Task: estimate the rev-vdW-DF2 result for IPW$_4$ (P4mm).
Answer: formation enthalpy 0.21 eV/atom

Q: What does optB88-vdW give for AsGa$_4$InSb$_4$ (R3m) (remark: doubtful: it includes the strain energy of another functional's geometry)?
A: The formation enthalpy is -0.15 eV/atom.

Task: estimate the PBE result for AlNi (R$\bar{3}$m).
Answer: formation enthalpy -0.42 eV/atom
In experiments on AlNi (Pm-3m), the formation enthalpy is -118 kJ/mol.

Task: estimate the SevenNet-0 (machine-learned potential) result for KPtIn (F-43m).
Answer: formation enthalpy -0.15 eV/atom

Q: What does MACE-MPA-0 (machine-learned potential) give for BiS$_3$Sb (R3m)?
A: The formation enthalpy is 0.33 eV/atom.

Task: estimate the LDA result for AsB$_6$N$_5$ (R32) (remark: doubtful: it includes the strain energy of another functional's geometry).
Answer: formation enthalpy -0.90 eV/atom

Task: estimate the RPBE result for GeIn$_2$O$_7$Si (Cm) (remark: doubtful: it includes the strain energy of another functional's geometry).
Answer: formation enthalpy -1.70 eV/atom

Q: What does PBEsol give for Fe3Ni5 (Pmm2) (remark: doubtful: it includes the strain energy of another functional's geometry)?
A: The formation enthalpy is -0.01 eV/atom.

Q: What does r2SCAN give for CrP (P6$_3$/mmc) (remark: doubtful: a missing or small moment may come from starting with too little spin, or none)?
A: The formation enthalpy is -0.39 eV/atom.
Experimentally, CrP (Pnma) has a formation enthalpy of -124 kJ/mol (give or take 0.044, at 298 K, by chemical transport).

Q: What does LDA give for TiMo₂ReS₈ (titanium molybdenum rhenium sulfide) (P3m1) (remark: doubtful: it includes the strain energy of another functional's geometry)?
A: The formation enthalpy is -1.16 eV/atom.

Q: What does PBEsol give for BiCa$_2$NbO$_6$ (Amm2)?
A: The formation enthalpy is -2.43 eV/atom.

Q: What does LDA give for FeNiPt$_2$ (P2/m) (remark: doubtful: it includes the strain energy of another functional's geometry)?
A: The formation enthalpy is -0.07 eV/atom.

Q: What does MACE-MPA-0+D3(BJ) (machine-learned potential) give for GaIn$_2$P$_4$Sc (P3m1)?
A: The formation enthalpy is -0.38 eV/atom.

Q: What does PBEsol give for BiCaNaNbO$_6$ (F$\bar{4}$3m)?
A: The formation enthalpy is -2.03 eV/atom.

Q: What does LDA give for Ga$_2$SSe (P3m1)?
A: The formation enthalpy is -0.63 eV/atom.

Q: What does vdW-DF-cx give for BHfNi$_6$Zr (P4mm) (remark: doubtful: it includes the strain energy of another functional's geometry)?
A: The formation enthalpy is -0.48 eV/atom.

Q: What does PBE+D3(BJ) give for I$_2$NbP$_2$Sc (P2/m)?
A: The formation enthalpy is -0.58 eV/atom.

Task: estimate the r2SCAN result for Co$_5$NiTa$_2$Ti$_2$ (P4mm) (remark: doubtful: it includes the strain energy of another functional's geometry).
Answer: formation enthalpy -0.19 eV/atom

Q: What does PBE give for Ag2Cu3NiSn2 (Pm)?
A: The formation enthalpy is 0.06 eV/atom.

Task: estimate the PBE+D3(BJ) result for GaSe (Fm$\bar{3}$m).
Answer: formation enthalpy -0.43 eV/atom
When GaSe (phase not stated) is measured, the formation enthalpy is -146.4 kJ/mol (298 K).

Task: estimate the PBE result for Mg$_2$O$_6$TiZr (P4mm) (remark: doubtful: it includes the strain energy of another functional's geometry).
Answer: formation enthalpy -2.76 eV/atom

Task: estimate the PET-OMat-S (machine-learned potential) result for AlCuGd (P6$_3$/mmc).
Answer: formation enthalpy -0.37 eV/atom

Q: What does PBE give for Ge$_3$Si$_3$Sn$_2$ (Pm)?
A: The formation enthalpy is 0.10 eV/atom.

Q: What does PW91 give for CSi (P$\bar{6}$m2) (remark: doubtful: it includes the strain energy of another functional's geometry)?
A: The formation enthalpy is 1.07 eV/atom.
When CSi (β, cubic, F-43m) is measured, the formation enthalpy is -65.3 kJ/mol (298 K).

Q: What does PBE give for CdO$_3$Sn (C2/m)?
A: The formation enthalpy is -1.23 eV/atom.

Q: What does r2SCAN give for TaWN2 (P3m1)?
A: The formation enthalpy is -0.65 eV/atom.

Q: What does PBEsol give for ORu$_2$Si (P$\bar{6}$m2)?
A: The formation enthalpy is -0.25 eV/atom.

Task: estimate the PBEsol result for LuNi$_4$P$_2$ (P4$_2$/mnm).
Answer: formation enthalpy -0.91 eV/atom

Q: What does optB88-vdW give for AsGaSe$_2$Te (R3m) (remark: doubtful: it includes the strain energy of another functional's geometry)?
A: The formation enthalpy is -0.15 eV/atom.

Q: What does PBEsol give for HfZr3Se8 (Amm2)?
A: The formation enthalpy is -1.08 eV/atom.

Q: What does PBE+D3(BJ) give for Mo$_3$SSe$_7$W (P3m1)?
A: The formation enthalpy is -0.69 eV/atom.

Task: estimate the revPBE result for Nb$_2$O$_5$ (I4/mmm) (remark: doubtful: it includes the strain energy of another functional's geometry).
Answer: formation enthalpy -2.44 eV/atom
Measurements on Nb2O5 (phase not stated) find a formation enthalpy of -463.2 kcal/mol, or -2.869 eV/atom (298 K).